First-principles data

At the rSCAN level, tetragonal GeInSbSe4 [I-4m2, no. 119] (remark: doubtful) shows a density of electronic states g(E) within roughly 0.2 eV on either side of the Fermi level of 0.115 states/eV per atom.
At the PBE level, hexagonal ScFeGe [P-62m, no. 189] (under biaxial strain of -1% in the (10-10) plane) shows a density of electronic states g(E) within roughly 0.2 eV on either side of the Fermi level of 0.981 states/eV per atom, a spin polarization near EF of -46.06 %, a largest atomic spin magnetic moment of 1.995 μB, a strain energy Es of 1.219 meV atom⁻¹ and a mean in-plane stress σ∥ (positive = tensile) of -1.325 GPa. When ScFeGe (P-62m) is measured, the ordered moment is 0.53 μB (for Fe, at 4 K, by neutron diffraction, on a single crystal).
At the PBE level, orthorhombic TaVN2 [Pmm2, no. 25] (uniaxial [100] strain of -3%, laterally clamped) shows a density of electronic states g(E) within roughly 0.2 eV on either side of the Fermi level of 0.113 states/eV per atom, a strain energy Es of 24.30 meV atom⁻¹ and a stress along the uniaxial loading direction (positive for tension) of -27.04 GPa.
At the LDA level, MoTiN2 [P4/mmm] shows a density of electronic states g(E) within roughly 0.2 eV on either side of the Fermi level of 0.553 states/eV per atom and a Fermi velocity averaged over the Fermi surface of 5.750 10⁵ m/s.
According to PBEsol, double perovskite Ba2CoWO6 (+1.5% (001) biaxial strain, out-of-plane dimension fixed) has a density of electronic states g(E) within roughly 0.2 eV on either side of the Fermi level of 0.476 states/eV per atom, a spin polarization near EF of -99.99 %, a largest atomic spin magnetic moment of 2.590 μB, a strain energy Es of 4.965 meV atom⁻¹ and a mean in-plane stress σ∥ (positive = tensile) of 4.298 GPa. When Ba2CoWO6 (Fm-3m) is measured, the ordered moment is 2 μB (for Co, at 2 K, by neutron diffraction, on a powder).
According to PBEsol, tetragonal Pd8PI [P-4, no. 81] has a density of electronic states g(E) within roughly 0.2 eV on either side of the Fermi level of 0.473 states/eV per atom.
According to TPSS, orthorhombic Cr4CN3 [Cmmm, no. 65] has a density of electronic states g(E) within roughly 0.2 eV on either side of the Fermi level of 0.739 states/eV per atom, a spin polarization near EF of 46.57 % and a largest atomic spin magnetic moment of 2.072 μB.
At the r2SCAN level, hexagonal HfVN2 [P-6m2, no. 187] shows a density of electronic states g(E) within roughly 0.2 eV on either side of the Fermi level of 0.493 states/eV per atom and a Fermi velocity averaged over the Fermi surface of 2.955 10⁵ m/s.
At the LAK level, ZnAl [R-3m] shows a density of electronic states g(E) within roughly 0.2 eV on either side of the Fermi level of 0.281 states/eV per atom and a Fermi velocity averaged over the Fermi surface of 15.65 10⁵ m/s.
At the LDA level, a 2D slab of Ta3VSe8 shows a density of electronic states g(E) within roughly 0.2 eV on either side of the Fermi level of 0.450 states/eV per atom and a spin polarization near EF of -8.12 %.
At the r2SCAN level, cubic titanium nitride [Fm-3m, no. 225] (at the lattice parameters of ZrN) shows a density of electronic states g(E) within roughly 0.2 eV on either side of the Fermi level of 0.591 states/eV per atom and a Fermi velocity averaged over the Fermi surface of 5.450 10⁵ m/s.
At the LDA level, monoclinic ordered TiI1.5Br1.5 [Pm, no. 6] (at the lattice parameters of Zr2I3Br3) shows a density of electronic states g(E) within roughly 0.2 eV on either side of the Fermi level of 0.854 states/eV per atom, a spin polarization near EF of 73.36 % and a largest atomic spin magnetic moment of 0.228 μB.